Computed values

| Crystal | Symmetry | System | Theory | Remark | Result | measured |
|---|---|---|---|---|---|---|
| Y2Si3O3N4 | P-421m | - | r2SCAN meta-GGA | - | volume per atom 11.8 Å^3/atom | - |
| tetragonal Ca8As5Br | #82 | light: lamp, lifetime: 1, gap: HSE06, bands: semilocal, shift: -0.47 | a photovoltaic cell's simulation (drift-diffusion from r2SCAN+rVV10 and HSE06, with an input set by hand) | with an input set by hand | PV cell efficiency (lamp illumination) 20.87 %; open-circuit photovoltage under lamp light 0.66 V; short-circuit responsivity under the lamp spectrum 421 mA/W; fill factor under lamp illumination 75 % | - |
| orthorhombic Bi2ClF5 | #71 | - | r2SCAN+rVV10 | - | volume per atom 15.6 Å^3/atom | - |
| triclinic Bi3V16O32 | #1 | - | r2SCAN+U | - | volume per atom 11.4 Å^3/atom | - |
| Hf6N5 | C2/m | - | r2SCAN meta-GGA | - | ΔHf -1.74 eV/atom | - |
| monoclinic Al3BN4 | #8 | - | diffusion Monte Carlo on cohesion (with LDA's fixed nodes, against r2SCAN) | - | DMC correction to E_coh 0.01 eV/atom | - |
| hexagonal ordered Mg7Ga0.5Al0.5 | #187 | (10-11) surface plane | r2SCAN meta-GGA | - | surface energy 0.70 J/m^2 | - |
| monoclinic Ba6Ca7H26 | #12 | - | r2SCAN meta-GGA | - | density 3.01 g/cm³; formation energy ΔEcp relative to the most competing phases 88 meV/atom; cohesive energy of the solid 2.81 eV/atom | - |
| pyrite-type magnesium ditelluride | - | - | r2SCAN meta-GGA | - | volume per atom 29.6 Å^3/atom | volume 28.89 Å³/atom (diffraction) |
| tetragonal CuZnTe2 | #122 | (110) surface plane | r2SCAN+rVV10 | - | work function Φ 5.47 eV | - |
| InAlO3 | P63/mmc | - | DD-r2SCANH with spin-orbit coupling | - | smallest vertical gap relative to the band gap Eg, both from DD-r2SCANH 0.32 eV | - |
| orthorhombic HfWO4 | #65 | (100) surface plane | r2SCAN meta-GGA | - | surface energy 1.44 J/m^2 | - |